As measured, Co2SiO4 (Pnma) has a = 10.302, b = 6.003, c = 4.782 Å (diffraction, on the paper's own axes). Calculations on alpha-Co2SiO4 with PBE+D3 (remark: D3 may have made this false) yield a lattice parameter a of 10.082 Å, a b of 5.955 Å and a cell length c of 4.851 Å. As measured, HfN (Fm-3m) has a Debye temperature of 291 K (NaCl type, 298 K, diffraction, X-ray Debye-Waller factors). Calculations on rock-salt HfN with optB88-vdW yield a longitudinal sound velocity of 5.95 km/s, a vT of 3.36 km/s and a T_Debye of 483 K. When CaFeSi2O6 (C2/c) is measured, the shear modulus is 61 GPa (hedenbergite, single crystal, 298 K, isotropic average). Calculations on CaFeSi2O6 hedenbergite with BLYP yield an isotropic shear modulus of 50.1 GPa, an aggregate Young's modulus of 128 GPa, a polycrystalline Poisson's ratio ν of 0.276, a C11 of 190 GPa, a C12 of 72.0 GPa and a C13 of 50.9 GPa. Calculations on PbCl2-type ThS2 (space group Pnma, No. 62) with revTPSS yield a calculated energy gap of 0.87 eV. As measured, MnPt (P4/mmm) has an ordered moment of 4.3 μB (powder, for Mn, 295 K, neutron diffraction). Calculations on CuAu-I-type MnPt with rVV10 yield a spin magnetic moment of Mn of 3.63 μ_B. Calculations on tetragonal SrC2 with optB88-vdW yield a calculated Eg^dir of 2.49 eV. With DFT (r2SCAN), we obtain for CoGa3 (space group P4_2/mnm, No. 136) a spin magnetic moment of Co of 0.00 μ_B. In experiments on KMgF3 (Pm-3m), the bulk modulus is 71.2 GPa (cubic perovskite, high-pressure synchrotron powder x-ray diffraction). With r2SCAN+D4, we obtain for perovskite KMgF3 an incompressibility of 79 GPa. As measured, Tl3AsSe3 (R3m) has a band gap of 1.3 eV. Calculations on Tl3AsSe3 (space group R3m, No. 160) (at the r2SCAN+rVV10 geometry) with LC-ωPBE yield a calculated Eg^dir of 4.93 eV. Measurements on Ba2NiWO6 (Fm-3m) find a volume of 13.11 Å³/atom (diffraction). Calculations on double perovskite Ba2NiWO6 with r2SCAN+D3 yield a volume per atom of 13.0 A^3/atom. When Li2SO4·H2O (P21) is measured, the static permittivity is 6.5 (298 K, component 33). With DFT (r2SCAN), we obtain for Li2SO4·H2O (space group P2_1, No. 4) an εs of 5.2. Experiment gives SrO2 (I4/mmm) a formation enthalpy of -156.4 kcal/mol, or -2.261 eV/atom (single crystal, 298 K). Calculations on SrO2 (space group I4/mmm, No. 139) with BEEF-vdW yield an E_f of -1.95 eV/atom. With optB88-vdW, we obtain for monazite-type CePO4 a spin magnetic moment of Ce of 0.95 μ_B. With vdW-DF3-opt2, we obtain for LaNiO2 (space group P4/mmm, No. 123) a spin magnetic moment of Ni of 0.61 μ_B. Calculations on NbFeSb (space group F-43m, No. 216) with OFR2 yield a volume per atom of 17.2 A^3/atom. Calculations on sigma-phase Ta2Al with DFT (r2SCAN) yield a volume per atom of 17.0 A^3/atom. In experiments on ZrCl3 (P63/mcm), a = 6.384, c = 6.134 Å (powder, Guinier X-ray diffraction). With revTPSS, we obtain for ZrCl3 (space group P6_3/mcm, No. 193) (remark: it relaxed far from the starting structure) a lattice parameter a of 7.852 Å and a cell length c of 6.044 Å. In experiments on LaN (Fm-3m), the formation enthalpy is -72 kcal/mol (NaCl type). With vdW-DF2, we obtain for rock-salt LaN (space group Fm-3m) an E_f of -1.47 eV/atom. With revPBE+D3, we obtain for BaTiSi3O9 (space group P-6c2, No. 188) an isotropic shear modulus of 55.9 GPa, an aggregate Young's modulus of 144 GPa, a polycrystalline Poisson's ratio ν of 0.284, a C11 of 180 GPa, a C12 of 63.3 GPa and a C13 of 77.5 GPa. With PBE0, we obtain for La4FeSb2S10 (space group Pbcm, No. 57) a spin magnetic moment of Fe of 3.36 μ_B. Calculations on alpha-Li2IrO3 (space group C2/m) with BLYP yield an E_f of -1.53 eV/atom. With hybrid DFT (HSE06), we obtain for Ca5(BO3)3F (space group Cm) an E_f of -3.10 eV/atom. When In(OH)3 (Im-3) is measured, the band gap is 5.15 eV. With r2SCAN0, we obtain for In(OH)3 (space group R-3, No. 148) (based on the r2SCAN crystal structure) a calculated energy gap of 5.75 eV. Experimentally, GaNb4S8 (F-43m) has a = 9.985 Å (293 K, diffraction). With optB88-vdW, we obtain for lacunar spinel GaNb4S8 a lattice parameter a of 10.052 Å. Calculations on Na7Co2O6 (space group C2/c) with optB88-vdW yield a spin magnetic moment of Co of 2.35 μ_B and a spin magnetic moment of O of 0.27 μ_B. Measurements on Mn2P2O7 (C2/m) find a = 6.62, b = 8.578, c = 4.538 Å (powder, 296 K, X-ray diffraction, on the paper's own axes). Calculations on thortveitite-type Mn2P2O7 with revPBE+D3 (remark: D3 may have made this false) yield a lattice parameter a of 6.682 Å, a b of 8.571 Å, a cell length c of 4.545 Å and a crystallographic angle β of 102.81 degrees. In experiments on Er3Al5O12 (Ia-3d), the Debye temperature is 630 K. With DFT (r2SCAN), we obtain for Er3Al5O12 (space group Ia-3d, No. 230) a longitudinal sound velocity of 7.35 km/s, a vT of 4.25 km/s and a T_Debye of 639 K. Calculations on Fe2P-type Pt2Ge with revTPSS yield a volume per atom of 15.1 A^3/atom. Experimentally, Li2ZnSnSe4 (Pc) has a band gap of 2.0 eV (monoclinic). With G0W0 and the Wannier-Mott model, for the lowest exciton, which may be dark or indirect, we obtain for Li2ZnSnSe4 (space group Pc) (on the r2SCAN structure) (remark: with the binding by the Wannier–Mott model) a calculated optical bandgap (Eg^opt) of 3.01 eV. With r2SCAN0, we obtain for Nd4InSbS9 (space group P4_32_12, No. 96) (remark: 4f levels left out) a calculated Eg^dir of 4.08 eV. With vdW-DF2, we obtain for LuNiC2 (space group Amm2, No. 38) a volume per atom of 12.5 A^3/atom. Experiment gives Mg2SiO4 (Pnma) a volume of 10.37 Å³/atom (diffraction). With r2SCAN+rVV10, we obtain for forsterite (Mg2SiO4) (space group Pnma) a volume per atom of 10.2 A^3/atom.